First-principles data

HgBaBi (P-6m2) by PBEsol => minimum optical phonon frequency ω_min at the Γ point (imaginary modes negative) -44.28 cm^-1
BiMg2Cl (R3m, no. 160) by MACE-MPA-0 (machine-learned potential) => volume 28.0 Å3/atom
BaSrZr2O6 (P4/mmm), -3% biaxial strain in the (001) plane by rigid-ion Morse (force field) => strain energy per atom 40.44 meV atom⁻¹, average in-plane stress (σxx + σyy)/2 (tensile > 0) -16.06 GPa
NiCo2Fe (P4/mmm, no. 123), under uniaxial strain of -1% in the [100] direction by MEAM (force field) => strain energy per atom 0.620 meV atom⁻¹, applied uniaxial stress (σ > 0 for tension) -1.760 GPa
CuPt-ordered InGaSb2 (R3m), at 4 GPa by PBEsol => a 4.357 angstrom, c-axis length 21.45 angstrom, mass density 6.048 g/cm³, mean NN distance 2.632 angstrom, shortest Sb–neighbor distance in the first coordination shell 2.587 angstrom, longest Sb bond length in the first coordination shell 2.749 angstrom
SnGeSi2O8 (C2/m, no. 12) by PBEsol => a 8.758 angstrom, b-axis lattice constant 5.760 angstrom, c-axis length 4.409 angstrom, mass density 5.609 g/cm³, mean NN distance 1.825 angstrom, interaxial angle β in the conventional cell 91.37 °
GeSi11 (C2, no. 5), [100], [010] shear strain component = +1.5% by PBEsol (remark: doubtful) => conduction-band effective mass 0.38 m0
B1 lithium chloride, under uniaxial strain of -1.6% in the [001] direction by PBE => strain energy per atom 0.585 meV atom⁻¹, applied uniaxial stress (σ > 0 for tension) -0.706 GPa
ZrHf3N2 (Amm2, no. 38) by PET-OMAD-S (machine-learned potential) => formation enthalpy -1.40 eV/atom
W2NbCN2 (P-6m2, no. 187) by PET-OMAD-S (machine-learned potential) => volume 10.4 Å3/atom
ZnMgO2 (P3m1, no. 156), -2.25% isotropic strain within the (0001) plane by GW (G₀W₀@PBEsol) => calculated min. direct gap 3.626 eV; vs observed: ZnMgO2 (alloy, P63mc): band gap = 4.5 eV (film)
RuTi2HfO8 (Pm, no. 6) by r2SCAN => volume 11.0 Å3/atom
W4Se5Te3 (P3m1, no. 156), under uniaxial strain of -0.75% in the [1-100] direction by PBE+D3(BJ) => strain energy per atom 0.685 meV atom⁻¹, applied uniaxial stress (σ > 0 for tension) -1.319 GPa
Cu3Co3Fe2 (P-4m2, no. 115) by SevenNet-0 (machine-learned potential) => elastic modulus C44 63.37 GPa
In3AlAs4 (Pmm2) by PBEsol => volume 26.8 Å3/atom
SbNbBi2Br2 (P-6m2, no. 187) by PBE (remark: doubtful: it includes the strain energy of another functional's geometry) => formation enthalpy -0.02 eV/atom